Computed values

At the r²SCAN level, TiMoC2 (space group R-3m) shows a V/N of 10.2 Å^3/atom.
According to strained cells' stresses (r²SCAN+rVV10), ZnCu<sub>2</sub>SiTeSe<sub>3</sub> (space group P1) (temperature: 600, bands: hse06, carriers: electrons, doping: 19) has an input longitudinal modulus for the AMSET calculation of 110 GPa.
At the r²SCAN level, Zn2Ge3O8 (space group P4332) shows a calculated density of 5.71 g/cc, a decomposition energy ΔE<sub>d</sub> (compound minus competing phases) of 5 meV/atom and a cohesive energy (E<sub>coh</sub>) of 4.65 eV per atom. In the lab, it shows a density of 5.72 g/cm³ (ordered spinel, X-ray density).
According to BSE on r²SCAN, beta-gallium nitride has a X-ray linear dichroism (XLD) at the nitrogen K edge of 0.00 Mb and a Bethe-Salpeter exciton binding energy E<sub>b</sub> of the first N 1s absorption peak of -2.3 eV.
According to r²SCAN with independent particles and HSE06's gap, Ga<sub>2</sub>SiTe (space group Pna2<sub>1</sub>) (gap: HSE06, wavelength: 2000, thickness: 500) has a polarization anisotropy of the absorption onset of 0.22 eV, an optical absorption coefficient α at 2000 nm of 0.00 per μm, a theoretical maximum solar cell efficiency for a film 500 nm thick of 17.7 % and an ε<sub>∞</sub> (IPA) of 11.20.
According to isotropic Eliashberg theory in r²SCAN, Sc<sub>4</sub>AsSe<sub>3</sub> (space group I4/mmm) has a superconducting T<sub>c</sub> within the isotropic approximation to Eliashberg theory of 0.2 K.
At the HSE06 level, pyrochlore yttrium hafnate shows a V/N of 13.0 Å^3/atom.
At the r²SCAN level, the (011) surface of Ga<sub>2</sub>Pr<sub>2</sub>Ge (space group Immm) shows a vacuum work function of 3.68 eV.
At the r²SCAN level, the (011) surface of Al<sub>2</sub>Sc<sub>5</sub>O<sub>2</sub> (space group Imma) shows a surface formation energy of 1.16 J/m2.
According to r²SCANh, Sr<sub>2</sub>P<sub>2</sub>S<sub>6</sub> (space group P2<sub>1</sub>/c) has a calculated direct gap E<sub>g</sub>^dir of 4.25 eV, a calculated density of 2.95 g/cc and a decomposition energy ΔE<sub>d</sub> (compound minus competing phases) of -63 meV/atom.
According to r²SCAN, Fe<sub>2</sub>As (diiron arsenide) (space group P4/nmm) has a net magnetization of 0.00 μ_B/atom.
At the r²SCAN level, Nd2Mn3Cu9As7 (space group P-6) shows a formation enthalpy of -0.46 eV per atom.
At the G0W0@r²SCAN level, CaMg2N2 (space group P-3m1) (gap: G0W0) shows a calculated lowest direct QP bandgap (G0W0, before subtracting the exciton binding energy) of 3.77 eV.
According to r²SCAN, Ba3Ge2N2 (space group P21/m) has a V/N of 26.0 Å^3/atom. In the lab, it shows a volume of 25.83 Å³/atom (diffraction).
At the r²SCAN+rVV10 level, the (001) surface of Ag2HgGeSe2S2 (space group C2) shows a surface formation energy of 0.42 J/m2.
At the r²SCAN level, W2C (space group Pbcn) shows a calculated density of 16.89 g/cc, a decomposition energy ΔE<sub>d</sub> (compound minus competing phases) of 110 meV/atom, a cohesive energy (E<sub>coh</sub>) of 7.86 eV per atom and a DOS at E<sub>F</sub> of 0.45 per eV per atom. Experiment gives W2C (hexagonal) a density of 17.15 g/cm³ (X-ray) and a cohesive energy of 8.44 eV per atom (atomization energy from thermochemical data at 298 K).
At the r²SCAN level, SnAu<sub>2</sub>ZnS<sub>4</sub> (space group I-42m) shows a net magnetization of 0.00 μ_B/atom.
At the r²SCAN+rVV10 level, the (110) surface of AlMg<sub>2</sub>AgTe<sub>4</sub> (space group I-4) shows a surface formation energy of 0.69 J/m2.
According to linear response in PBEsol, Sc<sub>3</sub>GeN<sub>2</sub> (space group P6<sub>3</sub>/mmc) has an electron-phonon coupling constant λ of 0.29.
According to phonons alone in r²SCAN, at 300 K, Ti<sub>3</sub>B<sub>4</sub> (space group Immm) has a r2SCAN electron mean free path at 300 K, including any spin-orbit correction of 11.9 nm and a phonon contribution to the electrical resistivity at 300 K at the r2SCAN level, with any spin-orbit coupling (SOC) correction included of 13.03 micro-ohm cm.
At the ensemble Monte Carlo (on r²SCAN's valleys corrected by HSE06) level, ordered ZnSe<sub>0.2</sub>S<sub>0.8</sub> (space group I-4m2) shows a (v<sub>peak</sub> − v<sub>d</sub>(2E_peak))/v<sub>peak</sub> for electrons of 35 %, a peak drift velocity v<sub>p</sub> of electrons of 1.84 10⁷ cm/s, a field E at which electron v<sub>d</sub> reaches 90% of v<sub>max</sub> of 48 kV/cm, a Monte Carlo electron mobility along the field of 540 cm²/Vs, an electric field at peak electron drift velocity of 62 kV/cm and an average electron energy at 100 kV/cm of 0.794 eV.
At the derived from displacements and Berry phases for the dielectric response (r²SCAN+U+rVV10) level, W<sub>4</sub>Gd<sub>2</sub>O<sub>15</sub> (space group P2<sub>1</sub>/c) shows an ω<sub>min</sub> of the polar optical modes of 85 cm^-1.
At the r²SCAN+D4 level, Sb8S3 (space group R-3m) (remark: only rough, in a semimetal) shows a ratio of the second-largest to the largest principal plasma energy of 1.
According to r²SCAN, garnet-type La<sub>3</sub>Lu<sub>2</sub>Ga<sub>3</sub>O<sub>12</sub> has a bulk elastic modulus of 145 GPa.